Calculations on C7H5NS5 (space group P-1) with HISS yield a calculated E_gap of 2.0 eV.
Calculations on HoKSe2 (space group R-3m) (on the lattice of HoTlSe2) with PBEsol yield a highest spin magnetic moment among all atomic sites of 3.791 μB.
With r2SCAN+D3(BJ), we obtain for WMo2S6 (space group P-6m2) a unit-cell edge length a of 3.168 Å, a c-axis lattice parameter of 19.08 Å, a calculated density of 5.687 g/cc and an average nearest-neighbour interatomic distance of 2.402 Å.
Calculations on WPt7 (space group I4/mmm) with GFN1-xTB (tight binding) yield an incompressibility of 187 GPa.
With PBEsol, we obtain for BiNbO4 (space group P-1) (+0.5% biaxial strain in the (010) plane) a hole effective mass (harmonic mean over directions) of 1.324 m_e, an elastic strain energy of 0.323 meV per atom and a ⟨σ∥⟩ (tension positive) of 0.919 GPa.
Calculations on C6H9N3S2 (space group P21) (-2.4% biaxial strain in the (001) plane) with HSE12 yield an electron effective mass of 2.46 m_e.
With r2SCAN, we obtain for RbCr5S8 (space group C2/m) (+1% biaxial strain in the (001) plane) a calculated E_gap of 0.8 eV.
With MACE-MPA-0 (machine-learned potential), we obtain for Ca3SiO (space group Imma) (-4.5% biaxial strain in the (010) plane) an average volume per atom of 20 Å3/atom. In the lab, unstrained Ca3SiO (Pnma) shows a volume of 20.98 Å³/atom (diffraction).
Calculations on post-perovskite Fe2O3 (space group Cmcm) (-1.2% biaxial strain in the (010) plane) with r2SCAN yield a net magnetization of 2.0 μ_B/atom. Measurements on unstrained Fe2O3 (maghemite) find a saturation moment per atom of 0.472 μB (powder).
Calculations on Fe2Cu3Ge (space group P63/mmc) with PBEsol (remark: doubtful: two programs disagree under PBEsol) yield a k (589 nm) of 3.650.
Calculations on ordered GaTa0.5Nb0.5O4 (space group Cmmm) (at 6 GPa) with r2SCAN yield an elastic-constant Debye temperature TD of 592.1 K.
With r2SCAN, we obtain for Fe2PtAgNi4 (space group P4/mmm) a mean density of states in a window of roughly ±0.2 eV centred on EF of 0.535 states/eV per atom, a DOS spin polarization near EF of -51.33 %, a highest spin magnetic moment among all atomic sites of 3.342 μB and a local orbital moment on the most magnetic species of 0.064 μB.